| Formula | Space group | Case | measured | Method | Remark | Result |
|---|---|---|---|---|---|---|
| InAlO3 | R3m | +1.5% uniaxial strain along [11-20] | - | r2SCAN+rVV10 | - | computed band gap 2.8 eV |
| AlLuO3 | P-6m2 | - | - | DD-r2SCANH | - | computed band gap 5.6 eV |
| Mg3SeS2 | Cmcm | - | - | LDA | doubtful: it includes the strain energy of another functional's geometry | energy of mixing from MgSe and MgS in the P63/mmc structure 9.756 meV/atom |
| AuGeSb | P213 | - | - | PET-OMAD-S (machine-learned potential) | - | formation energy -0.1 eV/atom |
| TaNbAsSb | Imm2 | - | - | optPBE-vdW | - | density of states within about 0.4 eV of the Fermi level 0.360 states/eV per atom |
| CdZn3SeTe3 | R3m | - | - | HISS | - | hole mass (harmonic mean over directions) 0.271 m_e |
| Ga5NP3As | R3m | - | - | GFN1-xTB (tight binding) | - | volume 21 Å³/atom |
| 2H-SnS2 | - | +0.8% uniaxial strain along [11-20] | unstrained SnS2 (P-3m1): highest zone-centre phonon = 339 cm⁻¹ (single crystal, room-temperature far-infrared reflectivity) | PET-OMAD-S+D3(BJ) (machine-learned potential) | without LO-TO splitting | highest zone-center phonon frequency 332 cm-1 |
| Zn2SnTe4 | P-42m | - | - | r2SCAN+D3(BJ)-ATM | - | formation energy -0.4 eV/atom |
| Cu2Ag3 | Immm | - | - | EAM (force field) | - | shear modulus (Hill average) 34.44 GPa; Young's modulus (Hill average) 94.16 GPa; Poisson's ratio (Hill average) 0.367; longitudinal speed of sound in a polycrystal 4.103 km/s; transverse speed of sound in a polycrystal 1.881 km/s; elastic Debye temperature 253.8 K |
| delafossite PdCoO2 | - | -1.6% biaxial strain in the (10-10) plane | - | PET-OMat-S (machine-learned potential) | - | volume 10 Å³/atom |
| CdMgSSe | Pmm2 | - | - | PBEsol+D3(BJ) | - | volume 24 Å³/atom |
| Rb2PtP2 | Cmcm | - | - | LDA | - | formation energy -0.6 eV/atom |
| Hf3ZrTi2N6 | P-6m2 | - | - | MACE-MPA-0 (machine-learned potential) | - | shear modulus (Hill average) 148.9 GPa; Young's modulus (Hill average) 373.9 GPa; elastic constant C11 477.0 GPa; elastic constant C12 147.2 GPa; elastic constant C13 127.3 GPa; elastic constant C33 535.8 GPa |
| Lu4SnC2P | P-6m2 | - | - | PBEsol | - | lowest optical phonon at the zone centre (negative if imaginary) 49.65 cm⁻¹ |
| Sr2CuAuO4 | P4/mmm | - | - | LAK | - | density of states within about 0.2 eV of the Fermi level 0.546 states/eV per atom; spin polarisation near the Fermi level -60.29 %; largest spin moment on one atom 0.100 μB |
| RbIO3 | Pmn21 | - | - | r2SCAN | - | formation energy -1.1 eV/atom |
| RaMgPH | P3m1 | - | - | r2SCAN | - | lowest optical phonon at the zone centre (negative if imaginary) 120.2 cm⁻¹ |
| IrPdCuAl | F-43m | +1% uniaxial strain along [110] | - | MACE-MPA-0 (machine-learned potential) | - | energy relative to the unstrained cell 0.739 meV/atom; uniaxial stress, positive in tension 1.760 GPa |
| RbCsI2S6 | Pm | - | - | TASK | - | computed smallest direct gap 1.942 eV |
| ZnCN2 | I-42d | at 2 GPa | - | HSE06 | without LO-TO splitting | highest zone-center phonon frequency 2150 cm-1 |
| Mg2Zn3STe4 | R3m | - | - | PBEsol | - | hole mass (harmonic mean over directions) 0.274 m_e |
| Zn2SnTe2Se2 | P2 | at 6 GPa | - | B1WC | - | computed band gap 0.3 eV |
| Na2TeO4 | I-42m | - | - | LDA | - | elastic constant C33 20.12 GPa; elastic constant C44 3.37 GPa; Poisson's ratio (Hill average) 0.409; longitudinal speed of sound in a polycrystal 3.132 km/s; transverse speed of sound in a polycrystal 1.229 km/s; elastic Debye temperature 158.8 K |
| LiBa2AgAs2 | P-6m2 | - | - | OFR2 | - | volume 27 Å³/atom |
| GdIrSi3 | I4mm | - | - | PET-OMat-S (machine-learned potential) | - | formation energy -0.8 eV/atom |
| Ge6SiC | R3m | -1% uniaxial strain along [0001] | - | r2SCAN | - | lowest optical phonon at the zone centre (negative if imaginary) 58.38 cm⁻¹ |
| MnAu2 | I4/mmm | - | saturation moment per atom = 1.16 μB (in a saturating field, field-induced ferromagnetic state, above 20 kOe) | PBEsol | doubtful: it relaxed to a cell whose proportions differ from the given one's by over 8% | net magnetic moment 1.3 μB/atom |
| Sc2O2ClBr | P4mm | - | - | r2SCAN | - | volume 18 Å³/atom |
| ordered Nb2W0.5Mo0.5 | P-3m1 | - | - | r2SCAN+SOC | - | density of states within about 0.2 eV of the Fermi level 0.944 states/eV per atom |
| Ba2ZrTiO6 | Fm-3m | +1.5% uniaxial strain along [111], other dimensions held | - | PBEsol | - | lowest optical phonon at the zone centre (negative if imaginary) 88.91 cm⁻¹; mean electronic relative permittivity 5.683; long-wavelength refractive index (mean over directions) 2.384; birefringence (extraordinary less ordinary index) 0.009 |
| YTlSSe | P-6m2 | -3.6% uniaxial strain along [0001] | - | WC | - | volume 26 Å³/atom |